{"compound": "K2TiO3", "space_group": "Cmcm", "method": "r2SCAN+rVV10", "calculated VBM–CBM gap [eV]": 3.96}
{"compound": "CeFe3Rh12", "space_group": "#139", "method": "r2SCAN", "highest magnetic moment on any atom [Bohr magnetons]": 3.43, "magnetization [T]": 0.64, "absolute value of the spin polarization at E_F [%]": 9, "energy by which FM order is favored over the best competing order [meV per magnetic atom]": 11}
{"compound": "tristrontium silicate (Sr3SiO5)", "space_group": "#130", "system": "nonmagnetic calculation", "observed": "Sr3SiO5 (P4/ncc): volume 14.45 Å³/atom (diffraction)", "method": "r2SCAN", "average volume per atom [Å^3/atom]": 14.5}
{"compound": "Cs2LiBiF6", "space_group": "#225", "system": "gap: HSE06, wavelength: 589, thickness: 500", "method": "r2SCAN with independent particles and HSE06's gap, where absorption reaches 1 per μm", "remark": "by direct transitions alone, 0.57 eV above the indirect gap", "photon energy at which the absorption coefficient reaches 1 μm⁻¹ [eV]": 6.84}
{"compound": "Ti3As2Se", "space_group": "#194", "method": "r2SCAN", "highest magnetic moment on any atom [Bohr magnetons]": 0.53, "magnetization [T]": 0.00, "absolute value of the spin polarization at E_F [%]": 0.0, "energy by which FM order is favored over the best competing order [meV per magnetic atom]": -9}
{"compound": "NaLaO2", "space_group": "I41/amd", "system": "ion: Na, by: vacancy", "method": "the learned potential PET-MAD (on structures that it relaxed and DFT didn't)", "vacancy-mediated Na migration barrier (MLIP) [eV]": 0.66, "activation energy for sodium migration in all three dimensions by the vacancy mechanism, from a machine-learned interatomic potential [eV]": 0.66}
{"compound": "TeSe2", "space_group": "#18", "method": "r2SCAN+D3", "net spin moment [μB per atom]": 0.00}
{"compound": "RbGa3S5", "space_group": "#24", "system": "species: O2, start: crystal", "method": "PBE", "gravimetric O2 uptake in the first step [%]": 22.9}
{"compound": "BaRe(PO4)2", "space_group": "C2/m", "method": "r2SCAN", "average volume per atom [Å^3/atom]": 14.1}
{"compound": "lead tetrafluoride (PbF4)", "space_group": "#141", "observed": "PbF4 (I4/mmm): volume 14.48 Å³/atom (diffraction)", "method": "r2SCAN+rVV10", "average volume per atom [Å^3/atom]": 12.9}
{"compound": "lithium metaphosphate (LiPO3)", "space_group": "#72", "observed": "LiPO3 (P21/c): volume 11.91 Å³/atom (diffraction)", "method": "HSE06", "average volume per atom [Å^3/atom]": 12.1}
{"compound": "NaTlS2", "space_group": "P63/mmc", "method": "r2SCAN", "r2SCAN-calculated ε_inf": 6.78}
{"compound": "LaFeTh2N5", "space_group": "#140", "method": "r2SCAN", "remark": "the magnetic order is undecided", "highest magnetic moment on any atom [Bohr magnetons]": 2.56, "magnetization [T]": 0.00, "absolute value of the spin polarization at E_F [%]": 0.0}
{"compound": "RbFeSe2", "space_group": "#119", "method": "r2SCAN", "average volume per atom [Å^3/atom]": 27.3}
{"compound": "K2ReI2Cl4", "space_group": "#87", "method": "r2SCAN+rVV10", "highest magnetic moment on any atom [Bohr magnetons]": 1.82, "magnetization [T]": 0.00, "energy by which FM order is favored over the best competing order [meV per magnetic atom]": -13}
{"compound": "Mg2Pt", "space_group": "#140", "method": "PBE", "average volume per atom [Å^3/atom]": 19.2}